DFT results

r²SCAN+U+rVV10 predicts that Ag2Cl6MnNa (C2/m, No. 12) (remark: the magnetic order is undecided) has a maximum local magnetic moment of 4.43 μB, a net magnetization of 0.20 T, an abs((N_↑ − N_↓)/(N_↑ + N_↓)) at E_F of 100 % and an energy of the lowest non-ferromagnetic order relative to the ferromagnetic state of 0.0 meV per magnetic atom.

GGA-PBE gives ClCr5S7 (R3m, No. 160) a maximum local magnetic moment of 2.76 μB, a net magnetization of 0.00 T and an energy of the lowest non-ferromagnetic order relative to the ferromagnetic state of -18 meV per magnetic atom.

r²SCAN gives InMn4Y (F-43m, No. 216) a maximum local magnetic moment of 3.66 μB, a net magnetization of 0.00 T, an abs((N_↑ − N_↓)/(N_↑ + N_↓)) at E_F of 0.0 % and an energy of the lowest non-ferromagnetic order relative to the ferromagnetic state of -153.9 meV per magnetic atom.

r²SCAN predicts that CuO7P2Zn (C2, No. 5) has a maximum local magnetic moment of 0.72 μB, a net magnetization of 0.00 T and an energy of the lowest non-ferromagnetic order relative to the ferromagnetic state of -6 meV per magnetic atom.

r²SCAN predicts that AcGeMn (P6_3/mmc, No. 194) has a maximum local magnetic moment of 3.90 μB, a net magnetization of 0.00 T, an abs((N_↑ − N_↓)/(N_↑ + N_↓)) at E_F of 0.0 % and an energy of the lowest non-ferromagnetic order relative to the ferromagnetic state of -70 meV per magnetic atom.

r²SCAN gives Cl4Np (I4_1/amd, No. 141) a maximum local magnetic moment of 2.88 μB, a net magnetization of 0.27 T and an energy of the lowest non-ferromagnetic order relative to the ferromagnetic state of 1 meV per magnetic atom.

r²SCAN gives Cl6CsTl2 (F-43m, No. 216) a maximum local magnetic moment of 0.14 μB, a net magnetization of 0.04 T, an abs((N_↑ − N_↓)/(N_↑ + N_↓)) at E_F of 97 % and an energy of the lowest non-ferromagnetic order relative to the ferromagnetic state of 10 meV per magnetic atom.

HSE06+D3 predicts that AsEuO4 (I4_1/amd, No. 141) has a maximum local magnetic moment of 5.89 μB, a net magnetization of 0.87 T and an energy of the lowest non-ferromagnetic order relative to the ferromagnetic state of 0.0 meV per magnetic atom.

r²SCAN predicts that CrRb4Se3 (Cc, No. 9) has a maximum local magnetic moment of 3.35 μB, a net magnetization of 0.00 T and an energy of the lowest non-ferromagnetic order relative to the ferromagnetic state of -1 meV per magnetic atom.

r²SCAN predicts that FeGaIrRu (F-43m, No. 216) has a maximum local magnetic moment of 3.31 μB, a net magnetization of 0.91 T, an abs((N_↑ − N_↓)/(N_↑ + N_↓)) at E_F of 59 % and an energy of the lowest non-ferromagnetic order relative to the ferromagnetic state of 133 meV per magnetic atom.

GGA-PBEsol gives CuGa4MgS8 (P1, No. 1) (remark: the magnetic order is undecided) a maximum local magnetic moment of 0.22 μB, a net magnetization of 0.00 T, an abs((N_↑ − N_↓)/(N_↑ + N_↓)) at E_F of 0.0 % and an energy of the lowest non-ferromagnetic order relative to the ferromagnetic state of -3 meV per magnetic atom.

GGA-PBE predicts that CoHMn (P4/mmm, No. 123) has a maximum local magnetic moment of 2.29 μB, a net magnetization of 0.20 T, an abs((N_↑ − N_↓)/(N_↑ + N_↓)) at E_F of 19 % and an energy of the lowest non-ferromagnetic order relative to the ferromagnetic state of -56 meV per magnetic atom.

r²SCAN predicts that CaGa2Pr3 (P-3m1, No. 164) (remark: 4f moments left out; the magnetic order is undecided) has a maximum local magnetic moment of 0.29 μB, a net magnetization of 0.05 T, an abs((N_↑ − N_↓)/(N_↑ + N_↓)) at E_F of 68 % and an energy of the lowest non-ferromagnetic order relative to the ferromagnetic state of -1 meV per magnetic atom.

r²SCAN predicts that K2O6TcW (P4/mmm, No. 123) has a maximum local magnetic moment of 1.28 μB, a net magnetization of 0.00 T and an energy of the lowest non-ferromagnetic order relative to the ferromagnetic state of -340.3 meV per magnetic atom.

GGA-PBE gives LuO3V perovskite a maximum local magnetic moment of 1.47 μB, a net magnetization of 0.42 T, an abs((N_↑ − N_↓)/(N_↑ + N_↓)) at E_F of 100 % and an energy of the lowest non-ferromagnetic order relative to the ferromagnetic state of 12 meV per magnetic atom. In experiments on it, the ordered moment is 1.2 μB (single crystal, for V, single-crystal neutron diffraction and spherical neutron polarimetry).

r²SCAN+rVV10 gives IrNaO4Rb (C2/c, No. 15) a maximum local magnetic moment of 0.89 μB, a net magnetization of 0.00 T and an energy of the lowest non-ferromagnetic order relative to the ferromagnetic state of -181 meV per magnetic atom.